Calculated properties

We ran GFN1-xTB (tight binding) on Pb3HgSe3Te [R3m] and found that its lowest optical phonon at the zone centre (negative if imaginary) is 51.47 cm⁻¹.
We ran DFT-r2SCAN on InGaAl2Sb3As [Cm] and found that its volume is 23.5 Å³ per atom.
We ran DFT-PBEsol on orthorhombic CuFrS [Cmcm, orthorhombic] (remark: doubtful) and found that its hole mass (harmonic mean over directions) is 0.495 m_e.
When rhombohedral Bi₂Al₅AsSb₂ [R3m, rhombohedral] is calculated with DFT-r2SCAN, the mean electron effective mass is 0.09 electron masses.
We ran PET-OMAD-S (machine-learned potential) on tetragonal PtTl₂Br₂Cl₄ [I4/mmm, tetragonal] and found that its volume is 26.4 Å³ per atom.
We ran DFT-r2SCAN on monoclinic Ag₂PdNiO₄ [P2/m, monoclinic] (+2% (001) biaxial strain) and found that its lowest optical phonon at the zone centre (negative if imaginary) is 32.64 cm⁻¹.
We ran DFT-PBEsol on trigonal MoHfZr [P3m1, trigonal] and found that its bulk modulus is 139 GPa.
When TiNbTa4 [F-43m] (on the lattice of TiNbCr4) is calculated with DFT-HSE06, the lowest optical phonon at the zone centre (negative if imaginary) is 66.01 cm⁻¹.
When tetragonal CdCs₂Cl₃I [I4mm, tetragonal] is calculated with TASK, the mean electron effective mass is 0.60 electron masses.
We ran Hartree-Fock on tetragonal In₄AsPSb₂ [I4̄, tetragonal] and found that its volume is 31.9 Å³ per atom.
We ran MACE-MPA-0 (machine-learned potential) on tetragonal Zn₃AuNi₂ [P4/mmm, tetragonal] (remark: doubtful: it relaxed to a cell whose proportions differ from the given one's by over 8%) and found that its shear modulus (Hill average) is 34.85 GPa, its Young's modulus (Hill average) is 95.81 GPa, its elastic constant C11 is 158.9 GPa, its elastic constant C12 is 99.80 GPa, its elastic constant C13 is 122.2 GPa and its elastic constant C33 is 138.1 GPa.
We ran r²SCAN+D3(BJ) on 2H-WS₂ [P6₃/mmc, hexagonal] (-1% (0001) biaxial strain) and found that its lowest optical phonon at the zone centre (negative if imaginary) is 26.38 cm⁻¹, its mean lattice thermal conductivity at 300 K is 147.6 W/(m K), its lattice thermal conductivity across the c axis at 300 K is 219.7 W/(m K), its lattice thermal conductivity along the c axis at 300 K is 3.542 W/(m K) and its mean lattice thermal conductivity at 300 K with a single isotope of each element is 208.5 W/(m K). In experiments on unstrained WS2 (P63/mmc), the thermal conductivity is 53 W/(m K) (bilayer), the thermal conductivity is 124 W/(m K) (in the basal plane, 295 K) and the thermal conductivity is 1.7 W/(m K) (along c, 295 K).
When tetragonal Ni₂RhLu₃ [P4/mmm, tetragonal] is calculated with DFT-r2SCAN, the formation energy is -0.62 eV per atom.
When Ge2AlGa3O8 [P1] is calculated with MACE-MPA-0 (machine-learned potential), the transverse speed of sound in a polycrystal is 2.530 km/s and the elastic Debye temperature is 338.2 K.
We ran DFT-HSE06 on hexagonal KSe [P6₃/mmc, hexagonal] (fixed KTe cell) and found that its mean distance to the nearest neighbour is 3.019 Å and its mean distance from the Se site to its first shell of neighbours is 2.421 Å.
We ran PET-MAD-S 1.6 (machine-learned potential) on monoclinic Ag₂CuAu₃ [C2/m, monoclinic] and found that its formation energy is -0.02 eV per atom.
We ran r²SCAN+SOC on rhombohedral Ga₅P₄As [R3m, rhombohedral] and found that its volume is 20.7 Å³ per atom.
We ran DFT-HSE06 on orthorhombic V₂CSi [Pmn2₁, orthorhombic] and found that its formation energy is -0.43 eV per atom.
We ran DFT-HSE06 on orthorhombic Mo₃TaHf₂ [Cmm2, orthorhombic] and found that its density of states within about 0.2 eV of the Fermi level is 0.835 states/eV per atom.
When rhombohedral Ga₂Zn₂O₅ [R3m, rhombohedral] (-3% (101̄0) biaxial strain) is calculated with DFT-r2SCAN (remark: without LO-TO splitting), the highest zone-center phonon frequency is 694 cm⁻¹.
We ran DFT (LDA) on tetragonal SnInCu₂Pd₂ [I4mm, tetragonal] and found that its volume is 15.9 Å³ per atom.
When orthorhombic MgCd₅S₄Se₂ [Pmm2, orthorhombic] is calculated with RS-DDH, the theoretical smallest direct gap is 2.425 eV.
When tetragonal VLa₂AsO₈ [I4̄m2, tetragonal] is calculated with DFT-HSE06, the theoretical band gap is 5.07 eV.
When cubic InPt₂Ti [Fm3̄m, cubic] is calculated with GAM, the volume is 17.2 Å³ per atom.